Task: estimate the DFT (PBEsol) result for the (110) surface of Mn2ZnAl (P4/mmm) (5.8 Å film).
Answer: DOS within ~0.2 eV of E_F 0.750 states/eV per atom, spin polarization ratio near the Fermi energy -22.92 % and highest spin magnetic moment among all atomic sites 3.490 μ_B

Task: estimate the GFN1-xTB (tight binding) result for a B_C center in wurtzite silicon carbide (doped at 1 in 18, biaxially strained by +1.5% in the (0001) plane).
Answer: calculated widest band gap in the vicinity of the Fermi level 2.238 eV and calculated HOMO-LUMO energy gap ΔE_HL 0.000 eV
In experiments on undoped SiC (2H, P63mc), the band gap is 3.2 eV.

Q: What does SevenNet-0 (machine-learned potential) give for BaTaSbO₆ (P312) (remark: without LO-TO splitting)?
A: The highest-frequency Γ mode without LO–TO splitting is 682 cm⁻¹.

Task: estimate the SevenNet-l3i5 (machine-learned potential) result for the (11-20) surface of wurtzite CdSe (P63mc) (6.4 Å film).
Answer: specific surface energy 0.3 J m-2

Task: estimate the DFT (r2SCAN) result for vanadium dioxide(R) ((001) biaxial strain, ε_∥ = +2.4%).
Answer: DOS within ~0.4 eV of E_F 0.457 states/eV per atom, spin polarization ratio near the Fermi energy 99.29 % and highest spin magnetic moment among all atomic sites 1.119 μ_B

Task: estimate the DFT (PBEsol) result for a neutral Zr_Hf center (site 2 of 2) in Hf₃ZrO₈ (I-42m) (calculated in a cell of 24 atoms).
Answer: average outward breathing displacement of the defect's nearest neighbours 0.017 angstrom and maximum change in position of a host atom 0.018 angstrom

Q: What does PET-OMat-S (machine-learned potential) give for VSiC2 (R3m) (remark: without LO-TO splitting)?
A: The highest-frequency Γ mode without LO–TO splitting is 754 cm⁻¹.

Q: What does DFT-LDA give for O3-potassium chromium disulfide?
A: The highest spin magnetic moment among all atomic sites is 3.035 μ_B.
Experiment gives it an ordered moment of 3.04 μB (powder, for Cr, neutron diffraction).

Task: estimate the hybrid DFT (HSE06) result for a sheet of ScBiSb₂Se₆ (remark: doubtful).
Answer: EA 4.8 eV

Q: What does rVV10 give for WMoTe2S2 (P3m1)?
A: The mass per unit volume is 7.510 g/cm³, the average nearest-neighbor distance ⟨d_NN⟩ is 2.560 angstrom, the lattice parameter a is 3.400 angstrom, the lattice parameter c is 13.23 angstrom, the average nearest-neighbor distance around Te (CN = 3) is 2.756 angstrom and the average nearest-neighbor distance around S (CN = 3) is 2.462 angstrom.

Q: What does SevenNet-l3i5+D3(BJ) (machine-learned potential) give for Te₄Se₅ (P1)?
A: The formation energy from the elements is 0.0 eV/atom.

Task: estimate the DFT-LDA result for the (110) surface of InN (F-43m) (3.6 Å film).
Answer: specific surface energy 1.4 J m-2

Task: estimate the DFT-LDA result for CuInSnO₄ (Imma).
Answer: DOS within ~0.4 eV of E_F 0.266 states/eV per atom and highest spin magnetic moment among all atomic sites 0.000 μ_B

Q: What does DFT (PBE) give for a neutral V_Ga center in Li₂RhGa (F-43m) (calculated in a cell of 32 atoms)?
A: The DOS within ~0.4 eV of E_F is 0.316 states/eV per atom.

Task: estimate the DFT (r2SCAN) result for P substituting for Se (8-fold site) in Cu3Se2 (Cmm2) (1 in 12) (remark: doubtful: it includes the strain energy of another functional's geometry).
Answer: energy of substitution 0.3 eV

Q: What does DFT (r2SCAN) give for a neutral B interstitial in Ba3N (P-31m) (24-atom cell)?
A: The maximum change in position of a host atom is 1.148 angstrom.

Task: estimate the LAK result for barium titanate (Pmm2) ((100) biaxial strain, ε_∥ = +1.5%).
Answer: calculated widest band gap in the vicinity of the Fermi level 2.316 eV and calculated HOMO-LUMO energy gap ΔE_HL 2.316 eV
When unstrained BaTiO3 (P4mm) is measured, the band gap is 3.2 eV.

Task: estimate the DFT (r2SCAN) result for a Mn_Cr center in LaCrGe₃ (P6₃/mmc) (doped with 16.7% manganese).
Answer: DOS within ~0.4 eV of E_F 0.348 states/eV per atom, spin polarization ratio near the Fermi energy 20.69 %, net spin magnetization integrated over the cell 14.03 μ_B and highest spin magnetic moment among all atomic sites 3.430 μ_B

Task: estimate the HSE06+D3(BJ) result for Bi substituting for Si (site 2 of 2) in Ge3Si3N8 (C2) (1 in 6).
Answer: calculated widest band gap in the vicinity of the Fermi level 1.143 eV, calculated HOMO-LUMO energy gap ΔE_HL 0.804 eV, net spin magnetization integrated over the cell 0.996 μ_B and highest spin magnetic moment among all atomic sites 0.198 μ_B

Task: estimate the PBE+D3(BJ) result for a neutral S_Sb center (3-fold site) in Sb₂SSeI₂ (Pmn2₁) (calculated in a cell of 24 atoms) (remark: doubtful).
Answer: net spin magnetization integrated over the cell 1 μ_B

Q: What does DFT (PBEsol) give for the (0001) ReFe₃ surface (P6₃/mmc) (slab thickness = 8.0 Å) (remark: doubtful)?
A: The average nearest-neighbor distance ⟨d_NN⟩ is 2.404 angstrom, the vertical distance between the film's topmost and bottommost nuclei is 5.905 angstrom and the shortest interatomic distance is 2.403 angstrom.

Task: estimate the DFT-LDA result for the (010) CdZnO₂ surface (Pmc2₁) (slab thickness = 6.0 Å).
Answer: ionization energy 6.5 eV

Task: estimate the DFT (PBE) result for a (0001) film of Ru (about 9 Å thick, with Mo for the outermost Ru).
Answer: E_vac − E_F 4.9 eV

Task: estimate the DFT (r2SCAN) result for a W_Ti center in CsCl-type TiRu (doped with 6.25% tungsten).
Answer: lattice parameter a 3.071 angstrom, mean distance between the dopant and its 8 nearest neighbours 2.652 angstrom and change in average atomic volume 0.113 %